First-principles data

formula & symmetry & case & method & volume [Å³ per atom] & measured \\
\hline
Co$_3$Pd & R$\bar{3}$m, #166 & (0001)-plane biaxial strain: -3% & PET-OMat-S (machine-learned potential) & 11.6 & - \\
ilmenite-type lithium metaniobate & R$\bar{3}$, #148 & - & DFT (PBE) & 11.4 & volume = 11.26 Å³/atom (diffraction) \\
ordered Zr$_{0.5}$Ti$_{0.5}$N & P4/mmm, #123 & (001)-plane biaxial strain: -1.6% & DFT (PBEsol) & 10.4 & - \\
ordered W$_{0.25}$Mo$_{0.75}$Se$_{0.5}$Te$_{1.5}$ & Pm, #6 & (001)-plane biaxial strain: -0.5% & rev-vdW-DF2 & 24.0 & - \\
ordered IrGe$_{0.125}$Si$_{0.875}$ & R3, #146 & - & SevenNet-l3i5 (machine-learned potential) & 13.7 & - \\
nitratine (nitrate of soda) & - & 8 GPa & r2SCAN meta-GGA & 10.3 & NaNO3 (R-3c) at ambient pressure: volume = 12.28 Å³/atom (diffraction) \\
HgZnSTe & Pmm2 & -0.8% biaxial strain in the (001) plane & Stillinger-Weber (force field) & 26.3 & - \\
HfZrSn2S8 & P3m1 & -0.8% biaxial strain in the (0001) plane & DFT-LDA & 21.2 & - \\